First-principles data

Task: estimate the rVV10 result for CsCl-type AuSc.
Answer: lattice constant a 3.421 Å
Experimentally, it has a = 3.369 Å (experimental lattice constant quoted from earlier work).

Q: What does revPBE+D3 give for rock-salt lithium bromide [Fm-3m]?
A: The lattice constant a is 5.340 Å.
In the lab, it shows a = 5.49 Å (298 K).

Task: estimate the optB86b-vdW result for anti-ReO3 cuprous nitride.
Answer: lattice constant a 3.803 Å
In the lab, it shows a = 3.807 Å (ReO3 type).

Q: What does r2SCAN+D4 give for Pb2(VO)3(SeO3)5 [Pnma]?
A: The lattice constant a is 16.840 Å, the lattice constant b is 10.721 Å and the lattice constant c is 9.015 Å.
When Pb2(VO)3(SeO3)5 (Pnma) is measured, a = 17.013, b = 10.71, c = 9.059 Å (293 K, diffraction, on the paper's own axes).